DFT results

When Mo<sub>2</sub>Si [P-62m] is calculated with MACE-MPA-0 (machine-learned potential), the volume is 15 Å³/atom.
When ReV<sub>8</sub> [I4/mmm] is calculated with HSE12s, the density of states within about 0.2 eV of the Fermi level is 1.016 states/eV per atom.
We ran PET-OMAD-S+D3(BJ) (machine-learned potential) on rhombohedral antimony [R-3m] and found that its volume is 28 Å³/atom. Measurements on Sb (R-3m) find a volume of 30.20 Å³/atom (diffraction).
We ran DFT-r2SCAN on PtSrO<sub>3</sub> [P6<sub>3</sub>/mmc] and found that its hole mass (harmonic mean over directions) is 1.770 m_e.
When C12H14Cl4N4O2Pt [P-1] is calculated with DFT (LDA), the mean electron mass is 2.74 m_e.
We ran DFT-PBEsol on Ti6CuP2 [P-62m] and found that its lowest optical phonon at the zone centre (negative if imaginary) is 156.2 cm⁻¹.
When TiZrCa<sub>2</sub>O<sub>6</sub> [P4/mmm] is calculated with TM, the median energy of the optical transitions is 6.503 eV.
We ran DFT (LDA) on CaSb<sub>2</sub>O<sub>4</sub> [I4/mmm] and found that its hole mass (harmonic mean over directions) is 1.881 m_e.
We ran SevenNet-l3i5 (machine-learned potential) on Al<sub>4</sub>CN<sub>2</sub>Se [I-42m] and found that its volume is 13 Å³/atom.
When SnNi4S4 [I-42m] is calculated with r²SCAN+rVV10, the energy of formation is -0.2 eV/atom.
We ran DD-r²SCANH on NbBiBa<sub>2</sub>O<sub>6</sub> [I4/m] and found that its calculated band gap is 3.7 eV. In experiments on NbBiBa2O6 (double perovskite, R-3), the band gap is 2.8 eV (film, 300 K, UV-vis-NIR absorption).
When triuranium octaoxide (U<sub>3</sub>O<sub>8</sub>) [Cmmm] (started as C222) is calculated with HSE12s, the net moment is 0.2 μB/atom.
We ran DFT-r2SCAN on MnBa<sub>2</sub>O<sub>4</sub> [I4/mmm] and found that its lattice constant a is 3.924 Å, its lattice constant c is 13.25 Å, its density is 6.406 g/cm³ and its mean distance to the nearest neighbour is 2.165 Å.
When GeClF<sub>3</sub> [Cmc2<sub>1</sub>] (at 3 GPa) is calculated with r²SCAN0, the calculated smallest direct gap is 7.348 eV.
When HTT NiLa<sub>2</sub>O<sub>4</sub> (+3% uniaxial strain along [001]) is calculated with DFT-PBEsol (remark: not the ground state), the net moment is 0.1 μB/atom.
When CdPbSeTe [P3m1] is calculated with revTPSS, the calculated smallest direct gap is 1.260 eV.